GAM run on chalcopyrite MgSiP₂ (space group I4̄2d) finished: computed energy band gap = 1.84 eV [experimental value: band gap 2.34 eV (chalcopyrite, UV-vis-NIR transmittance)]
r2SCAN run on monoclinic MgPb₄Te₄Se (space group C2/m) finished: CBM effective mass = 0.20 m_0
r2SCAN run on CaZrSi2O7 (space group C2) finished: orientationally averaged electronic relative permittivity εr,∞ = 3.171, directionally averaged long-wavelength refractive index = 1.781 [experimental value: refractive index 1.736 (gittinsite, at 589 nm)]
PBEsol run on cubic La₄O (space group Pm3̄m) finished: volume = 26.5 A^3/atom
AM05 run on triclinic MgZn₅S₂Se₂Te₂ (space group P1) (remark: doubtful: it includes the strain energy of another functional's geometry) finished: ΔHf = -0.65 eV per atom
PBEsol run on monoclinic CaNi₃ZnAl (space group P2/m) finished: ΔHf = -0.35 eV per atom
LAK run on MgSiO₃ post-perovskite (space group Cmcm) (remark: doubtful: it includes the strain energy of another functional's geometry) finished: ΔHf = -2.81 eV per atom [experimental value: MgSiO3 (enstatite, Pbca): formation enthalpy -1546.8 kJ/mol (298 K)]
PET-OMat-S (machine-learned potential) run on rhombohedral SbAlF₆ (space group R3̄), cell parameters taken from IrAlF₆ (remark: without LO-TO splitting) finished: highest optical phonon frequency at Γ = 594 cm-1
r2SCAN run on Cu2TlAlSe4 (space group I-4) finished: a = 5.735 Å, cell length c = 11.48 Å, crystal density = 5.933 g/cc, avg. NN distance rNN = 2.451 Å, mean separation ⟨d⟩ between selenium and its 4 closest neighbors = 2.490 Å
LDA run on tetragonal AgAlSnSe₄ (space group I4̄) finished: ΔHf = -0.46 eV per atom
r²SCAN+SOC run on MgHf2Zn (space group P4mm) finished: ΔHf = -0.10 eV per atom
LDA run on orthorhombic La₂OSe₂ (space group Ibam) finished: lowest zone-center optical phonon frequency (negative if imaginary) = 83.94 cm-1